Calculated properties

## sodium zinc arsenate [I-4, #82]
GGA-PBEsol results
E_form: -1.5 eV atom⁻¹

## Li2IrGa [F-43m, #216]
HSE results
density of states N(E) averaged over approximately EF ± 0.2 eV: 0.247 states/eV per atom
Fermi velocity averaged over the Fermi surface: 9.752 10⁵ m/s

## K2HgSnSe4 [I-42m, #121], biaxially strained by +1.5% in the (001) plane
GGA-PBEsol results
mean atomic volume: 29 Å³/atom
experiment: unstrained K2HgSnSe4 (I-42m): volume 28.27 Å³/atom (diffraction)

## Mg3Pt2In [P4/mmm, #123]
LDA results
elastic tensor component C33: 114.7 GPa
elastic tensor component C44: 25.80 GPa
Hill-averaged Poisson ratio: 0.297
longitudinal sound velocity vl (polycrystalline): 3.855 km/s
polycrystalline transverse sound velocity: 2.071 km/s
Debye temperature (elastic): 267.9 K

## ordered LiTaSe0.5S1.5 [P3m1, #156], uniaxial strain ∥ [1-100]: -0.75%
r²SCAN results
unit cell dimension a: 3.366 Å
unit-cell edge length c: 13.13 Å
density: 7.071 g/cm^3
mean NN distance: 2.514 Å
shortest Se nearest-neighbour distance: 2.586 Å
longest center-to-vertex distance in the Se coordination polyhedron: 2.658 Å

## ZrNiCuAl [F-43m, #216], biaxially strained by +0.75% in the (001) plane
HSE results
density of states N(E) averaged over approximately EF ± 0.2 eV: 0.284 states/eV per atom
Fermi velocity averaged over the Fermi surface: 5.074 10⁵ m/s
total energy per atom referenced to zero strain: 0.970 meV per atom
half-trace of the in-plane stress tensor (compression negative): 1.443 GPa

## BaTl2S2Se2 [Cccm, #66]
AM05 results
effective mass of electrons: 0.40 m_e

## GeSi3 [Pmma], +2% uniaxial strain along [100]
TASK results
calculated lowest direct bandgap: 0.789 eV

## copper(I) tetracyanoborate [P-43m, #215], uniaxial strain ∥ [001]: -1.5%
GGA-PBEsol results
wavenumber of the lowest-lying optical phonon at the Brillouin zone centre (negative if imaginary): 87.93 cm⁻¹
orientationally averaged electronic relative permittivity εr,∞: 3.268
long-wavelength index of refraction (isotropic average): 1.808
signed birefringence (nε − nω): -0.017

## CdHg3ZnTe5 [R3m]
HSE results
mean atomic volume: 34 Å³/atom

## InGa5ScSb7 [R3m, #160]
HSE results
calculated lowest direct bandgap: 0.678 eV

## YNi4Cu [F-43m]
LDA results
wavenumber of the lowest-lying optical phonon at the Brillouin zone centre (negative if imaginary): 115.5 cm⁻¹